DFT results

| formula | symmetry | system | experiment | functional | remark | result |
|---|---|---|---|---|---|---|
| Mg<sub>2</sub>LuTaO<sub>6</sub> | R3, #146 | - | - | DFT (LDA) | - | calculated band gap E<sub>g</sub> 4.32 eV |
| VMoN<sub>2</sub> | P-6m2, #187 | - | - | TM | - | mean density of states in a window of roughly ±0.2 eV centred on E<sub>F</sub> 0.479 states/eV per atom; mean carrier speed at the Fermi energy 4.248 10⁵ m/s |
| C<sub>10</sub>H<sub>6</sub>B<sub>2</sub>F<sub>4</sub>N<sub>4</sub> | C2/m, #12 | at 2 gigapascals | - | r2SCAN+D3(BJ) | - | min. optical phonon freq. at Γ (imag. as negative) 83.63 cm^-1 |
| γ-MgH<sub>2</sub> | Pbcn, #60 | -0.8% [010] uniaxial strain | - | vdW-DF-cx | - | calculated E<sub>g</sub>^dir 3.863 eV |
| C<sub>40</sub>H<sub>60</sub>N<sub>2</sub>O<sub>6</sub> | P-1, #2 | at 1 gigapascals | C40H60N2O6 (P-1): optical gap 1.91 eV (film, optical absorption) | TM | - | calculated band gap E<sub>g</sub> 1.25 eV |
| CoNiCu | P4/nmm, #129 | - | - | DFT (LDA) | - | total magnetic moment per atom 0.70 μB/atom |
| ZrSSe | Pmn2<sub>1</sub>, #31 | - | - | r2SCAN+D3(BJ) | - | hole conductivity effective mass (directional harmonic mean) 0.340 m₀; G<sub>VRH</sub> 20.45 GPa; VRH-averaged elastic modulus E 51.27 GPa; Poisson's ratio (Hill) 0.254 |
| stannite ZnCu₂GeS₄ | I4̄2m, tetragonal | - | band gap 2.25 eV (stannite, 300 K, direct) | hybrid DFT (HSE06) | - | calculated band gap E<sub>g</sub> 1.77 eV |
| YTlSeTe | P-6m2, #187 | - | - | hybrid DFT (HSE06) | - | E<sub>form</sub> -1.41 eV/atom |
| MgTiBr<sub>6</sub> | R-3, #148 | - | - | HISS | - | mean atomic volume 27.1 Å³/atom |
| Cu2RhBr6 | R-3 | - | - | r2SCAN+D3(BJ) | without LO-TO splitting | highest-frequency Γ mode without LO–TO splitting 254 cm^-1 |
| RuNi<sub>3</sub>Pt<sub>2</sub> | P3m1, #156 | - | - | DFT (PBEsol) | - | mean density of states in a window of roughly ±0.2 eV centred on E<sub>F</sub> 1.563 states/eV per atom; spin polarization around the Fermi energy -42.49 %; largest local magnetic moment (spin contribution) 0.677 Bohr magnetons; MAE per atom (> 0 for easy axis) -0.033 meV per atom; magnetocrystalline anisotropy energy per unit volume (positive values favor an easy axis) -0.412 MJ/m³; element-resolved orbital moment for the most magnetic element 0.047 Bohr magnetons |
| HfTeSe<sub>4</sub> | C2/m, #12 | - | - | r2SCAN+D3(BJ) | - | mean atomic volume 26.6 Å³/atom |
| TiZrVTe<sub>6</sub> | Cm, #8 | (001)-plane biaxial strain: +0.8% | - | r2SCAN+rVV10 | - | total magnetic moment per atom 0.20 μB/atom |
| Sr<sub>2</sub>Mn<sub>4</sub>Si<sub>3</sub>Ge | Amm2, #38 | at 4 gigapascals | - | DFT (r2SCAN) | doubtful: the run may have ended in a false, metastable or unconverged electronic or spin state | total magnetic moment per atom 0.95 μB/atom |
| TiNiSi<sub>2</sub> | Cmcm, #63 | - | - | DFT (PBEsol) | - | E<sub>form</sub> -0.63 eV/atom |